First-principles data

PET-OMat-S (machine-learned potential) predicts that CuRh2Ti in P4/mmm, #123 (remark: without LO-TO splitting) has a maximum zone-center phonon frequency (no LO-TO splitting) of 233 cm-1.
r2SCAN+SOC gives CuPdRhZr in Pmmm, #47 a cell volume per atom of 15 Å3/atom.
DFT-PBEsol gives AlAu2 in P-62m, #189 a DOS within ~0.2 eV of E_F of 0.333 states/eV per atom.
DFT-PBEsol predicts that V3Ta2N5 in P-6m2, #187 (remark: without LO-TO splitting) has a maximum zone-center phonon frequency (no LO-TO splitting) of 659 cm-1.
DFT-r2SCAN predicts that Zr2CN in Pmmn has a ΔE_f of -1.6 eV/atom.
rVV10 predicts that laitakarite (Bi4Se2S) (under 3 GPa pressure) has a cell volume per atom of 29 Å3/atom.
DFT-PBEsol gives LaO2 in C2/m, #12 a cell volume per atom of 15 Å3/atom.
WC gives In2NP in Pmc2_1, #26 a cell volume per atom of 20 Å3/atom.
LAK predicts that ZrNb3C4 in Cmmm has a DOS within ~0.2 eV of E_F of 0.347 states/eV per atom.
DFT-r2SCAN gives CdPb2S2Te in Cm, #8 a unit cell dimension a of 7.341 Å, a lattice parameter b of 4.239 Å, a lattice parameter c of 10.41 Å, a density of 7.370 g/cm^3, a mean nearest-neighbour distance of 2.921 Å and an average nearest-neighbor distance around S (CN = 6) of 2.950 Å.
r2SCAN+rVV10 predicts that CuFr5O2Po in P4/mmm, #123 (+1.5% [110] uniaxial strain, lateral dimensions fixed) has a strain-induced change in total energy of 0.874 meV/atom and a uniaxial stress (tension positive) of 0.442 GPa.
DFT-r2SCAN predicts that CoGe in Pnma has a longest Co bond length in the first coordination shell of 2.449 Å.
DFT-PBEsol gives Bi2Ti4O11 in C2/m (+2% biaxial strain in the (001) plane) a cell volume per atom of 12 Å3/atom. In the lab, unstrained Bi2Ti4O11 (C2/m) shows a volume of 12.24 Å³/atom (diffraction).
DFT (LDA) predicts that MgCdZnS3 in R3m (-2% uniaxial strain along [11-20]) has a computed E_g of 1.5 eV.
DFT-PBEsol gives La4O4TeS in Cmmm, #65 (+1.6% biaxial strain parallel to (100)) a cell volume per atom of 21 Å3/atom.
DFT-HSE06 gives Sc3SbS3 in Cm, #8 (remark: doubtful) a harmonic mean of the directional hole effective masses of 1.015 m_e.
DFT (LDA) predicts that SnCs2Br2Cl2I2 in Fmmm, #69 (remark: doubtful) has a harmonic mean of the directional hole effective masses of 0.767 m_e.
DFT-PBEsol predicts that cesium hexafluorozirconate in P-3m1, #164 has a static ε_r of 9.
DFT-r2SCAN gives KMnF2Cl2 in P4/mmm a cell volume per atom of 20 Å3/atom.
optPBE-vdW gives FePtPdCu in F222 a cell volume per atom of 14 Å3/atom.
SevenNet-l3i5+D3(BJ) (machine-learned potential) predicts that Hg2Cd3S5 in R3m, #160 (-1% uniaxial deformation along [0001]) has a cell volume per atom of 26 Å3/atom.
rVV10 gives Hg3GeS4 in P1, #1 an average electron effective mass of 0.41 m_e.
DFT-HSE06 gives GaZnMn in P4/nmm, #129 (remark: doubtful) a cell volume per atom of 17 Å3/atom.
DFT-PBEsol predicts that Pb2TiBaO6 in P4mm, #99 has a harmonic mean of the directional hole effective masses of 1.629 m_e.
DFT-HSE06 predicts that Ag2SnS2Se in Cmc21 has a computed min. direct gap of 1.065 eV.
rev-vdW-DF2 predicts that NbSi in Pnma, #62 has a DOS within ~0.2 eV of E_F of 0.563 states/eV per atom.
HISS gives Zr2InScN4 in Cmmm, #65 a DOS within ~0.2 eV of E_F of 0.195 states/eV per atom.
WC predicts that Al3NiTa2 in R-3m, #166 has a DOS within ~0.2 eV of E_F of 0.522 states/eV per atom.
DFT-r2SCAN predicts that Ca2LiNS in P4/mmm, #123 has an average electron effective mass of 0.41 m_e.
rVV10 gives AlZn2Ag in I-4m2, #119 a ΔE_f of 0.0 eV/atom.
DFT-HSE06 gives ZnMgO2 in C2/m, #12 a computed E_g of 4.0 eV. Experiment gives Mg0.5Zn0.5O (alloy) a band gap of 4.5 eV (film, metastable solid solution).
r2SCAN+D3(BJ) gives gallium(III) chloride in P-1, #2 (remark: without LO-TO splitting) a maximum zone-center phonon frequency (no LO-TO splitting) of 451 cm-1.